DFT (r2SCAN) run on LaPd₂P₂ (Fmmm) finished: lattice constant a = 5.949 Å, lattice constant b = 5.957 Å, lattice constant c = 9.954 Å, density = 7.790 g/cm³, mean distance to the nearest neighbour = 2.541 Å, mean distance from P to its 5 nearest neighbours = 2.456 Å
PBE+D3(BJ) run on Sb₂SSeTe (Pm) finished: lattice constant a = 7.033 Å, lattice constant b = 4.061 Å, lattice constant c = 9.852 Å, density = 5.867 g/cm³, mean distance to the nearest neighbour = 2.760 Å, β of the conventional cell = 104.1 °
MACE-MPA-0+D3(BJ) (machine-learned potential) run on InGa₄P₃As₂ (R3m) finished: elastic constant C44 = 30.21 GPa
DFT (PBE) run on Ru₂Al₃, thin (001)-oriented layer, approximately 7 Å thick, with Cu on the outermost Al sites finished: density of states within about 0.2 eV of the Fermi level = 1.143 states/eV per atom
DFT (PBEsol) run on RuAl (R3̄m), neutral point defect Vac_Ru, -1.5% biaxial strain in the (111) plane, 32-atom supercell finished: density of states within about 0.4 eV of the Fermi level = 0.705 states/eV per atom
DFT-LDA run on alpha-SnO (P4/nmm) finished: density of states within about 0.2 eV of the Fermi level = 0.054 states/eV per atom
DFT (PBEsol) run on Zn₂STe (P3m1) finished: theoretical widest gap near the Fermi level = 0.349 eV, theoretical gap between filled and empty levels = 0.349 eV [lab value: ZnS0.5Te0.5 (alloy): band gap = 2.36 eV]
PET-OMat-S (machine-learned potential) run on InP finished: volume = 26.5 Å³ per atom [lab value: volume = 25.41 Å³/atom (diffraction)]
DFT (PBE) run on RhCo₂Ni₂ (Immm) (remark: doubtful: it includes the strain energy of another functional's geometry) finished: energy of formation = 0.05 eV per atom
HSE06@PBE run on Sb2S3 (C2/m) finished: theoretical smallest direct gap = 1.486 eV [lab value: Sb2S3 (Pnma): smallest direct gap = 1.72 eV (single crystal, optical absorption)]
DFT (PBEsol) run on Ba₂LaTaO₆ (C2/m) finished: lattice constant a = 10.45 Å, lattice constant b = 6.045 Å, lattice constant c = 6.131 Å, density = 7.237 g/cm³, mean distance to the nearest neighbour = 2.169 Å, β of the conventional cell = 125.1 °
DFT-LDA run on W₂Se₃Te (C2/m), two-dimensional (2D) nanosheet, 2 ML finished: ionization potential = 4.61 eV
DFT (PBE) run on RuNiAl₂ (P4/mmm), point defect Ag_Ru, 1/8 substitution finished: density of states within about 0.4 eV of the Fermi level = 0.355 states/eV per atom
DFT (PBEsol) run on RuCuAl4 (P4/mmm), neutral B interstitial, 24-atom cell, from the pure elements finished: defect formation energy = 0.18 eV
r2SCAN+rVV10 run on SnGe₂Si₃C₆ (P6̄2m) finished: volume = 15.6 Å³ per atom
RPBE run on Co2RhIr (Pmm2) finished: density of states within about 0.4 eV of the Fermi level = 1.370 states/eV per atom, spin polarisation near the Fermi level = 2.98 %, largest spin moment on one atom = 1.595 μB
DFT-LDA run on MoSeS (P3̄m1), point defect Sb_S (site 1 of 2), 1/12 substitution finished: theoretical widest gap near the Fermi level = 0.287 eV, theoretical gap between filled and empty levels = 0.000 eV [lab value: MoSeS (P3m1): band gap = 1.96 eV (film, 1 layer, 13 K, scanning tunnelling spectroscopy)]
DFT (PBEsol) run on Sc2GaAlS6 (R3), neutral Ga-on-Sc antisite (site 1 of 2), 30-atom cell, from the pure elements finished: defect formation energy = 3.38 eV
DFT (r2SCAN) run on zeta-Nb₄C₃, (112̄0) surface plane, 6.2 Å thick layer finished: work function = 3.55 eV
DFT-LDA run on MoSTe (P3m1), neutral S vacancy (site 3 of 4), 36-atom cell (remark: doubtful: the moment doesn't fit the electron count, so bands are partly filled on this k-mesh) finished: net spin moment of the cell = 1.093 μB, largest spin moment on one atom = 0.331 μB
RPBE run on Al2PAs (R3m), (11-20) surface, 3.9 Å film finished: electron affinity = 3.61 eV
DFT (PBEsol) run on AuCuSn₂ (P3̄m1), (101̄0) surface plane, 14.7 Å thick layer finished: surface energy = 0.82 J/m²
DFT (PBE) run on Ti₂SiGe (C2/m) finished: density of states within about 0.2 eV of the Fermi level = 0.561 states/eV per atom, mean Fermi velocity = 3.220 10⁵ m/s
DFT (r2SCAN) run on ZnHgSTe (P3m1), (11-20) surface, 4.3 Å film finished: electron affinity = 3.59 eV